Simulation summary

Ba2Sc2O5 (#65) was studied in r2SCAN, where its theoretical band gap equals 2.58 eV.
Within r2SCAN, Pt6TiV3Te3Se9S8 (#143) is found to have a crystallographic density Dx of 6.56 g/cm3, an E_compound − E_competing phases of 33 meV per atom, an atomisation energy per atom of 4.22 eV atom⁻¹ and a DOS at EF of 0.19 per eV per atom.
MnZr(BO3)2 (R-3) was studied in r²SCAN+U, where its largest atomic magnetic moment equals 4.33 μ_B, its saturation magnetization equals 0.00 T and its energy by which FM order is favored over the best competing order equals -1 meV per magnetic atom.
The (110) surface of MgPd2Al (Fm-3m) was studied in r2SCAN, where its surface energy γ equals 1.28 J/m2.
Ca3Zn3Al10Te20 (#1) was studied in r2SCAN, where its net magnetic moment μ equals 0.00 μB per atom.
The (113) surface plane of VGaGe (#43) was studied in r2SCAN, where its surface energy γ equals 1.41 J/m2.
Within r2SCAN, TiPd3 (I4/mmm) is found to have a bulk elastic modulus of 194 GPa.
Within r²SCAN+U, Co2O3 (#12) is found to have a largest atomic magnetic moment of 2.75 μ_B, a saturation magnetization of 0.00 T and an energy by which FM order is favored over the best competing order of -148 meV per magnetic atom.
The (100) surface plane of Ag2ZnSnS4 (#82) (slab: large) was studied in the study of adsorption in HSE06+D4 (starting from r²SCAN+rVV10's structures), where its E_ads(O) from HSE06+D4 equals 1.83 eV, its E_ads(S) from HSE06+D4 equals -0.10 eV and its E_ads(O) − E_ads(S) (HSE06+D4) equals 1.93 eV.
Ti2Cu2GeSi (#107) was studied in r2SCAN, where its bulk elastic modulus equals 152 GPa.
Within r2SCAN, YNi4Zn2 (I4/mmm) is found to have a bulk elastic modulus of 140 GPa.
Measurements on NaNbO3 (Pbcm) find a bulk modulus of 157.5 GPa (298 K). Within r2SCAN, NaNbO3 (#9) is found to have a bulk elastic modulus of 46 GPa.
Ga on Ge's site in Bi2Ge2O7 (I-42d) was studied in the study of a defect (r²SCAN, against HSE06's band edges), where its mid-gap defect formation energy in the most favourable chemical-potential limit equals -0.13 eV.
As measured, CuTaS3 (Pnma) has a volume of 19.80 Å³/atom (diffraction). Within r2SCAN, CuTaS3 (#2) is found to have a volume per atom of 19.2 Å³ per atom.
LiBaBO3 (#198) was studied in r2SCAN, where its crystallographic density Dx equals 4.24 g/cm3, its E_compound − E_competing phases equals 66 meV per atom and its atomisation energy per atom equals 5.82 eV atom⁻¹.
Within r²SCAN+rVV10, ordered Mg0.2Hg0.8S (#119) is found to have a modulus of rigidity of 14 GPa and an E-modulus of 40 GPa.